Crystal & Space group & Case & observed & Theory & Remark & Result \\
\hline
Hg$_{2}$Be$_{2}$S$_{3}$Te & P4mm, #99 & - & - & PBEsol+D3(BJ) & - & calculated band gap 0.00 eV \\
Ir$_{4}$In$_{3}$Sn$_{3}$ & P2/m, #10 & - & - & r²SCAN & - & volume 19.5 A^3/atom \\
PbSnCuSe3 & P21/m & - & - & OFR2 & doubtful: it includes the strain energy of another functional's geometry & formation enthalpy -0.38 eV per atom \\
MgSc$_{2}$Fe & P4/mmm, #123 & -2% biaxial strain parallel to (001) & - & AM05 & doubtful & density of states N(E) averaged over approximately E$_{F}$ ± 0.2 eV 0.517 states/eV per atom; mean Fermi speed 3.562 10⁵ m/s \\
Co$_{3}$Cu & P$\bar{6}$m2, #187 & +0.8% biaxial strain parallel to (0001) & - & rSCAN & - & magnetic moment per atom 1.31 μB per atom \\
Cd$_{3}$ZnSe$_{2}$Te$_{2}$ & R3m, #160 & - & - & Stillinger-Weber (force field) & - & incompressibility 49 GPa \\
RhCd$_{3}$Cu$_{4}$ & I4/mmm, #139 & - & - & MACE-MPA-0 (machine-learned potential) & without LO-TO splitting & top zone-centre optical mode 189 cm^-1 \\
YCo & Cmcm, #63 & -3% axial strain in the [100] direction & - & PET-OMAD-S (machine-learned potential) & - & strain energy 2.141 meV/atom; uniaxial stress σ (positive in tension) -1.046 GPa \\
Li$_{7}$Ag$_{2}$ & P$\bar{3}$1m, #162 & - & - & rSCAN & doubtful: it includes the strain energy of another functional's geometry & formation enthalpy -0.08 eV per atom \\
TiRhCu$_{2}$ & I4/mmm, #139 & -3% axial strain in the [100] direction & - & LDA (VWN) & - & density of states N(E) averaged over approximately E$_{F}$ ± 0.2 eV 0.413 states/eV per atom; mean Fermi speed 3.804 10⁵ m/s \\
chalcopyrite-type CuPN$_{2}$ & - & +2.4% biaxial strain parallel to (001) & - & r2SCAN+D3(BJ) & - & median ħω of optical transitions 8.320 eV \\
Ti$_{6}$Ga$_{2}$C & P4/mmm, #123 & - & - & r²SCAN & - & formation enthalpy -0.55 eV per atom \\
CsTiI$_{3}$ & P6$_{3}$/mmc, #194 & -1% biaxial strain parallel to (10$\bar{1}$0) & - & r²SCAN & - & spin polarization near the Fermi level 99.41 %; largest local spin magnetic moment μ$_{spin}$ 1.359 Bohr magnetons \\
LiGe2 & R-3m & - & - & r²SCAN & - & density of states N(E) averaged over approximately E$_{F}$ ± 0.2 eV 0.325 states/eV per atom; mean Fermi speed 7.095 10⁵ m/s \\
Fe3Se & Cmcm & - & - & PBEsol+DMFT & - & max. long-lived d moment (PM state) 2.548 Bohr magnetons; largest equal-time local magnetic moment of any d shell 2.764 Bohr magnetons \\
TiMnSe$_{8}$ & P422, #89 & - & - & LDA & - & density of states N(E) averaged over approximately E$_{F}$ ± 0.2 eV 0.272 states/eV per atom; shear modulus (VRH average) 32.05 GPa; aggregate Young's modulus Y (VRH) 81.49 GPa; c$_{11}$ 135.5 GPa; c$_{12}$ 31.92 GPa; c$_{13}$ 17.27 GPa \\
Fe$_{2}$TlTe$_{3}$ & Cmcm, #63 & - & - & PBEsol & - & density of states N(E) averaged over approximately E$_{F}$ ± 0.4 eV 0.779 states/eV per atom; spin polarization near the Fermi level -8.49 %; largest local spin magnetic moment μ$_{spin}$ 1.720 Bohr magnetons \\
Ca$_{2}$BiTaO$_{6}$ & Amm2, #38 & - & - & r²SCAN & - & formation enthalpy -2.64 eV per atom \\
C$_{6}$H$_{7}$N$_{3}$O$_{3}$ & P2$_{1}$/c, #14 & +0.8% biaxial strain parallel to (001) & unstrained C6H7N3O3 (P21/c): volume = 8.66 Å³/atom (120 K, diffraction) & rVV10 & - & volume 9.0 A^3/atom \\
Nb2CSb MAX phase & P63/mmc & - & - & PET-OMat-S (machine-learned potential) & - & incompressibility 169 GPa \\
WRu$_{6}$Si$_{5}$ & Cmmm, #65 & - & - & r²SCAN & - & mass density 9.969 g/cc; mean nearest-neighbor separation 2.530 Å; a 4.129 Å; unit-cell edge length b 12.42 Å; unit-cell parameter c 6.044 Å; mean bond length between the Si site and its 8 nearest neighbours 2.552 Å \\
Ti$_{2}$NbCu$_{6}$Al$_{3}$ & P4/mmm, #123 & -0.5% biaxial strain parallel to (001) & - & r²SCAN & - & magnetic moment per atom 0.15 μB per atom \\
Au$_{4}$CuIn & F$\bar{4}$3m, #216 & - & - & PBEsol & - & formation enthalpy 0.13 eV per atom \\
Sr2Ni2GeSi & P4mm & - & - & vdW-DF2 & doubtful: it includes the strain energy of another functional's geometry & formation enthalpy -0.40 eV per atom \\
Zn$_{2}$InP$_{2}$ & I4/mmm, #139 & - & - & PBEsol & - & formation enthalpy 0.01 eV per atom \\
CuAlW$_{2}$O$_{8}$ & P$\bar{3}$m1, #164 & - & - & HSE06 & - & reflectivity R(λ = 589 nm) 10.10 %; optical constant n at 589 nm 1.932; imaginary refractive index (589 nm) 0.000; optical constant n at 193 nm 2.795; imaginary refractive index (193 nm) 0.354 \\
Zn2OCl2 & Fddd & +1% uniaxial strain along [001] & - & MACE-MPA-0+D3(BJ) (machine-learned potential) & - & volume 17.1 A^3/atom \\
Rh4BiP3S4 & R3 & P1 order with 50% unlike pairs & - & MS0 & - & calculated band gap 1.42 eV \\
K3Cd2F7 & I4/mmm & on the lattice of K3Zn2F7 & - & PBEsol & - & median ħω of optical transitions 14.25 eV \\
Al3GaNPAs2 & Cm & - & - & LDA & - & m$_{e}$* 0.16 m₀ \\
Sc$_{5}$Ru$_{4}$In & P4/mmm, #123 & - & - & PBEsol & - & c$_{33}$ 153.3 GPa; c$_{44}$ 51.35 GPa; ν (Hill average) 0.307; polycrystalline P-wave velocity 5.202 km s⁻¹; transverse sound velocity v$_{t}$ of the polycrystalline aggregate 2.743 km s⁻¹; θ$_{D}$ from elastic constants 354.5 K \\
AcCd$_{2}$BiO$_{6}$ & R3, #146 & - & - & MACE-MPA-0 (machine-learned potential) & without LO-TO splitting & top zone-centre optical mode 569 cm^-1 \\